First-principles data

Task: estimate the LDA result for an ultrathin sheet of 3R-NbS$_{2}$ (number of layers: 1) (remark: doubtful: it includes the strain energy of another functional's geometry).
Answer: heat of formation -1.2 eV per atom

Q: What does PBE give for Ti$_{2}$TaPd$_{3}$Si$_{3}$ (Amm2) (remark: doubtful: it includes the strain energy of another functional's geometry)?
A: The heat of formation is -0.7 eV per atom.

Task: estimate the PBE result for wurtzite ZnS (P6$_{3}$mc) (remark: doubtful: it includes the strain energy of another functional's geometry).
Answer: heat of formation -0.8 eV per atom
Experimentally, ZnS (sphalerite, F-43m) has a formation enthalpy of -201 kJ/mol, or -1.04 eV/atom (298 K).

Q: What does MACE-MPA-0+D3(BJ) (machine-learned potential) give for CdZn$_{3}$S$_{2}$Se$_{2}$ (P3m1)?
A: The heat of formation is -0.7 eV per atom.

Task: estimate the PET-OMat-S (machine-learned potential) result for Pt$_{4}$Bi$_{5}$P$_{3}$ (R3).
Answer: heat of formation -0.3 eV per atom

Task: estimate the LDA result for Zr$_{2}$SiGe (P2$_{1}$/m) (remark: doubtful: it includes the strain energy of another functional's geometry).
Answer: heat of formation -1.0 eV per atom

Task: estimate the PET-MAD-S 1.6 (machine-learned potential) result for Ga4AlZn3 (Imm2).
Answer: heat of formation 0.1 eV per atom

Q: What does PET-MAD-S 1.6 (machine-learned potential) give for NbSn$_{3}$S$_{8}$ (P$\bar{3}$m1) (remark: doubtful: it includes the strain energy of another functional's geometry)?
A: The heat of formation is -0.6 eV per atom.

Q: What does PET-OMat-S (machine-learned potential) give for CoNiAl2 (P21)?
A: The heat of formation is -0.5 eV per atom.

Q: What does SevenNet-0+D3(BJ) (machine-learned potential) give for ScBiAl$_{2}$O$_{6}$ (P4$_{2}$/mcm)?
A: The heat of formation is -2.7 eV per atom.

Task: estimate the PBEsol result for Hg$_{2}$AlIn$_{3}$Se$_{8}$ (C2).
Answer: heat of formation -0.5 eV per atom

Task: estimate the SCAN result for NbBiCl (P3m1) (remark: doubtful: it includes the strain energy of another functional's geometry).
Answer: heat of formation -0.5 eV per atom

Q: What does PBEsol give for HfSn (P2$_{1}$3)?
A: The heat of formation is -0.4 eV per atom.

Task: estimate the PET-OMat-S (machine-learned potential) result for Fe$_{5}$CoPt$_{2}$Ni$_{2}$ (Pmm2).
Answer: heat of formation -0.1 eV per atom

Q: What does PBEsol give for an ultrathin sheet of Ge$_{2}$BiSb$_{3}$Te$_{8}$ (Cm) (number of layers: 1) (remark: doubtful: it includes the strain energy of another functional's geometry)?
A: The heat of formation is -0.1 eV per atom.

Task: estimate the PET-OMAD-S (machine-learned potential) result for TiSi2-type TiGe$_{2}$.
Answer: heat of formation -0.5 eV per atom

Task: estimate the PBE result for Al$_{2}$PSb (Pmn2$_{1}$).
Answer: heat of formation -0.3 eV per atom

Q: What does TPSS give for CdInAlO$_{4}$ (R3m) (remark: doubtful: it includes the strain energy of another functional's geometry)?
A: The heat of formation is -1.9 eV per atom.

Q: What does r2SCAN give for HfZrO$_{4}$ (Pmmn) (remark: doubtful: it includes the strain energy of another functional's geometry)?
A: The heat of formation is -3.8 eV per atom.

Task: estimate the PET-OMAD-S (machine-learned potential) result for an ultrathin sheet of In$_{2}$Sb$_{6}$Se$_{6}$TeS$_{5}$.
Answer: heat of formation -0.3 eV per atom

Task: estimate the optB88-vdW result for an ultrathin sheet of SnSb$_{2}$S$_{2}$Te$_{2}$ (R3m) (number of layers: 1).
Answer: heat of formation -0.2 eV per atom

Task: estimate the PET-MAD-S 1.6 (machine-learned potential) result for LaPdRuSn$_{2}$ (I$\bar{4}$m2).
Answer: heat of formation -0.6 eV per atom

Task: estimate the RPBE result for Sn$_{2}$TiSiO$_{8}$ (Immm) (remark: doubtful: it includes the strain energy of another functional's geometry).
Answer: heat of formation -1.9 eV per atom

Q: What does r2SCAN give for InBr (Cmcm) (remark: doubtful: it includes the strain energy of another functional's geometry)?
A: The heat of formation is -0.8 eV per atom.
When it is measured, the formation enthalpy is -175.3 kJ/mol (298.15 K).

Q: What does LDA give for monoclinic CoGe (remark: doubtful: it includes the strain energy of another functional's geometry)?
A: The heat of formation is -0.2 eV per atom.

Q: What does PET-OMat-S (machine-learned potential) give for HgSnSe3 (P3m1) (remark: doubtful: it includes the strain energy of another functional's geometry)?
A: The heat of formation is -0.1 eV per atom.

Q: What does LDA give for nisbite (NiSb$_{2}$)?
A: The heat of formation is -0.1 eV per atom.
Experimentally, it has a formation enthalpy of -74.1 kJ/mol (ε).

Task: estimate the PBEsol result for Mo$_{2}$ZrTiO$_{8}$ (C222).
Answer: heat of formation -2.5 eV per atom

Q: What does PBEsol give for marcasite-type RuTe$_{2}$ (remark: doubtful: it includes the strain energy of another functional's geometry)?
A: The heat of formation is -0.3 eV per atom.
In experiments on RuTe2 (Pa-3), the formation enthalpy is -121.1 kJ/mol (powder, 298.15 K, Knudsen effusion mass spectrometry at 860-1030 K).

Q: What does PBE give for HfZr$_{3}$Au$_{6}$In$_{6}$ (I$\bar{4}$2m)?
A: The heat of formation is -0.3 eV per atom.

Task: estimate the PET-OMAD-S (machine-learned potential) result for MoGe (P2$_{1}$3).
Answer: heat of formation -0.2 eV per atom

Task: estimate the PBE result for CdZnNbVO$_{7}$ (P1).
Answer: heat of formation -2.1 eV per atom